Calculated properties

## TiPdGeSi (space group Pmn21)
HSE06 results
remark: without LO-TO splitting
maximum zone-center phonon frequency (no LO-TO splitting): 381 1/cm

## monoclinic SnPt5 (space group C2/m)
HSE06 results
near-Fermi-level density of states (DOS, window half-width ≈ 0.4 eV): 0.553 states/eV per atom

## rock salt niobium monocarbide (space group Fm-3m), +2% biaxial strain in the (110) plane
r²SCAN+D3(BJ) results
cell volume per atom: 11 Å³/atom
measured: unstrained NbC (Fm-3m): volume 11.16 Å³/atom (diffraction)

## Ni6CoSb (space group P-6m2)
PBEsol results
lowest Γ-point phonon frequency excluding acoustic modes (imaginary reported as negative): 116.9 1/cm

## orthorhombic Zn2CuNb (space group Cmmm)
BEEF-vdW results
near-Fermi-level density of states (DOS, window half-width ≈ 0.4 eV): 0.423 states/eV per atom

## rhombohedral vanadium diselenide (space group R3m)
rVV10 results
cell volume per atom: 21 Å³/atom

## rhombohedral CdMgO2 (space group R3m)
MACE-MPA-0 (machine-learned potential) results
ΔEf: -1.9 eV/atom

## tetragonal Au5SiP (space group P4/mmm)
PBEsol results
cell volume per atom: 17 Å³/atom

## orthorhombic SnMgPSb (space group I2_12_12_1), on the lattice of MgSnPAs
LDA results
theoretical energy gap: 0.5 eV

## monoclinic SnPbSSe (space group P2/m), -1.6% biaxial strain in the (010) plane
r²SCAN results
strain energy per atom: 4.419 meV/atom
average of the two in-plane principal stresses (tension taken as positive): -1.614 GPa

## trigonal SnGe (space group P3m1), +1.5% biaxial strain in the (11-20) plane
GFN1-xTB (tight binding) results
strain energy per atom: 3.824 meV/atom
average of the two in-plane principal stresses (tension taken as positive): 1.404 GPa

## triclinic Zn2Cu4Si2Se5S3 (space group P1)
SG4 results
cell volume per atom: 19 Å³/atom

## Ti4As4TeSe3 (space group C2)
PBEsol results
remark: doubtful: it relaxed to a cell whose proportions differ from the given one's by over 8%
ΔEf: -0.9 eV/atom

## cubic AlNiFeTi (space group F-43m), +1.5% biaxial strain in the (001) plane
r²SCAN results
net spin moment: 0.2 μB per atom

## tetragonal InMn2AgTe4 (space group I-42m), +1.5% biaxial strain in the (001) plane, other dimensions held
LDA results
highest spin moment of any atom: 4.629 Bohr magnetons

## cubic RuFe3Sc4 (space group Im-3m)
PBEsol results
D_calc: 6.157 g/cc
average distance from each atom to its closest neighbor: 2.698 angstrom
unit-cell edge length a: 6.231 angstrom
mean Fe–neighbor distance (8 nearest neighbors): 2.698 angstrom
mean Ru–neighbor distance (8 nearest neighbors): 2.698 angstrom

## tetragonal CdLi2SiSe4 (space group I-4), -2.4% uniaxial strain along [100]
r²SCAN50 results
theoretical Eg (direct): 5.860 eV

## triclinic GaScAg2SSe3 (space group P1)
r²SCAN-L results
remark: doubtful
electron band mass: 0.91 m0

## monoclinic LuY3Sb2Te2 (space group Cm)
r²SCAN+D3(BJ)-ATM results
ΔEf: -1.5 eV/atom

## tetragonal TiLaO (space group P4/nmm)
BLYP results
near-Fermi-level density of states (DOS, window half-width ≈ 0.2 eV): 1.338 states/eV per atom
spin polarisation of the electronic states near the Fermi level: -20.28 %
highest spin moment of any atom: 0.318 Bohr magnetons

## hexagonal AcNaSbH (space group P-6m2), +1% uniaxial strain along [0001]
HSE06 results
⟨ε⊥⟩: -0.129 %

## tetragonal Al4Ni5Si (space group P4/mmm)
PBEsol results
bulk modulus: 179 GPa

## Ti2CGe MAX phase (space group P63/mmc), +1.5% biaxial strain in the (10-10) plane
MACE-MPA-0 (machine-learned potential) results
cell volume per atom: 14 Å³/atom

## CaCu4P2 (space group R-3m), +1% biaxial strain in the (0001) plane
PET-OMAD-S (machine-learned potential) results
lowest Γ-point phonon frequency excluding acoustic modes (imaginary reported as negative): 84.86 1/cm

## orthorhombic MoCr3W2 (space group Amm2)
rev-vdW-DF2 results
remark: doubtful: it includes the strain energy of another functional's geometry
ΔEf: 0.1 eV/atom

## tetragonal Ga2MgTe4 (space group P-42m)
LDA results
cell volume per atom: 30 Å³/atom

## orthorhombic InPd2Pt2 (space group Immm)
HSE12 results
theoretical energy gap: 0.0 eV

## rhombohedral SnInSb2 (space group R-3m)
HSE06 results
c33: 77.93 GPa
c44: 34.55 GPa
Poisson's ratio νH in the Hill approximation: 0.319
longitudinal sound speed in the polycrystalline material: 3.570 km/s
aggregate shear-wave velocity VS: 1.839 km/s
θD from elastic constants: 201.3 K

## GaAl2BP4 (space group P3m1)
PET-OMAD-S (machine-learned potential) results
ΔEf: -0.3 eV/atom

## orthorhombic Al4PdNiRu4 (space group Amm2)
r²SCAN results
D_calc: 8.478 g/cc
average distance from each atom to its closest neighbor: 2.551 angstrom
unit-cell edge length a: 4.185 angstrom
lattice constant b: 4.186 angstrom
lattice constant c: 15.15 angstrom
mean Ni–neighbor distance (14 nearest neighbors): 2.778 angstrom

## wurtzite CdTe (space group P63mc), at 2 GPa
PET-OMAD-S (machine-learned potential) results
remark: without LO-TO splitting
maximum zone-center phonon frequency (no LO-TO splitting): 158 1/cm
measured: CdTe (F-43m) at ambient pressure: highest zone-centre phonon 141 cm⁻¹ (Raman scattering)

## MgZn3TeS2Se (space group Amm2)
HSE06 results
bulk modulus: 58 GPa